{"compound": "ordered AlP0.8As0.2 (100)", "space_group": "I-4", "system": "film thickness 8.7 Å", "method": "PBEsol", "ionisation energy [eV]": 5.26}
{"compound": "diarsenic triselenide (As2Se3)", "space_group": "C2/m", "system": "isolated sheet, 4-layer slab", "method": "PBE+D3(BJ)", "ionisation energy [eV]": 5.10}
{"compound": "ordered Mg0.5Hg0.5Se (11-20)", "space_group": "R3m", "system": "film thickness 4.3 Å", "method": "HSE06@PBE", "ionisation energy [eV]": 6.45}
{"compound": "gallium monoselenide (GaSe)", "system": "isolated sheet", "method": "r2SCAN+D4", "ionisation energy [eV]": 6.12}
{"compound": "germanium disulphide (GeS2)", "space_group": "P42/nmc", "system": "isolated sheet, layer number N = 1", "method": "r2SCAN", "ionisation energy [eV]": 5.88}
{"compound": "Ni2MnCl6", "space_group": "C2/m", "system": "isolated sheet, layer number N = 1", "method": "rev-vdW-DF2", "ionisation energy [eV]": 6.28}
{"compound": "wurtzite zinc monosulfide (10-10)", "space_group": "P63mc", "system": "film thickness 6.6 Å", "experimental value": "ZnS (phase not stated): ionisation energy = 7.5 eV", "method": "HSE06@PBE", "ionisation energy [eV]": 6.78}
{"compound": "Ca2SrPBi", "system": "film, in (110) orientation,, slab thickness of about 9 Å, indexed in the ordered cell, Bi atoms nearest the surface replaced with As", "method": "revPBE+D3(BJ)", "ionisation energy [eV]": 3.34}
{"compound": "α-V2O5", "space_group": "Pmmn", "system": "(010) surface, 11.5 Å film", "method": "PBEsol", "ionisation energy [eV]": 6.68}
{"compound": "ZrHfS3Se", "space_group": "Pm", "system": "isolated sheet, layer number N = 1", "method": "PBE+D3(BJ)", "ionisation energy [eV]": 5.98}
{"compound": "Sn3S2Se4", "system": "sheet", "method": "revTPSS", "ionisation energy [eV]": 6.17}
{"compound": "ordered Hf0.5Zr0.5O2 (010)", "space_group": "P21/c", "system": "film thickness 9.7 Å", "method": "HSE06@PBE", "ionisation energy [eV]": 8.88}
{"compound": "SnHf3Se2S6", "system": "neutral Se-on-S antisite (next to 2 Hf and 1 Sn) in a sheet, cell size N_atoms = 36", "method": "RPBE", "ionisation energy [eV]": 6.22}
{"compound": "aragonite-type lead(II) carbonate (010)", "system": "film thickness 10.3 Å", "method": "WC", "ionisation energy [eV]": 6.52}
{"compound": "beta-gallium sesquioxide (001)", "system": "film thickness 16.8 Å", "method": "LDA", "ionisation energy [eV]": 7.07}
{"compound": "In2Al2BP5 (010)", "space_group": "Cm", "system": "film thickness 5.8 Å", "method": "r2SCAN", "ionisation energy [eV]": 5.51}
{"compound": "ordered InSe0.5S0.5", "space_group": "R3m", "system": "isolated sheet, 2-layer slab", "method": "r2SCAN+rVV10", "remark": "doubtful", "ionisation energy [eV]": 6.28}
{"compound": "ordered Mg0.5Cd0.5Te (11-20)", "space_group": "R3m", "system": "film thickness 9.3 Å", "method": "r2SCAN+rVV10", "ionisation energy [eV]": 5.89}
{"compound": "MoSTe", "space_group": "R3m", "system": "isolated sheet, layer number N = 1", "method": "RPBE", "remark": "doubtful", "ionisation energy [eV]": 4.35}
{"compound": "zinc-blende ZnSe (110)", "space_group": "F-43m", "system": "film thickness 8.0 Å", "experimental value": "ionisation energy = 6.82 eV ((110) face)", "method": "PBEsol", "ionisation energy [eV]": 5.70}
{"compound": "α-quartz silicon(IV) oxide (0001)", "space_group": "P3121", "system": "film thickness 7.3 Å", "experimental value": "SiO2 (amorphous): ionisation energy = 9.4 eV", "method": "HSE06@PBE", "ionisation energy [eV]": 9.86}
{"compound": "niningerite (magnesium monosulfide)", "system": "(001) face, film thickness 7.8 Å", "method": "PBEsol", "ionisation energy [eV]": 5.62}
{"compound": "lithium metagermanate (Li2GeO3)", "space_group": "Cmc21", "system": "(100) face, film thickness 4.8 Å", "method": "PBEsol", "ionisation energy [eV]": 6.00}
{"compound": "α-cristobalite GeO2", "space_group": "P41212", "system": "(001) surface, 10.8 Å film", "method": "HSE06@PBE", "ionisation energy [eV]": 9.40}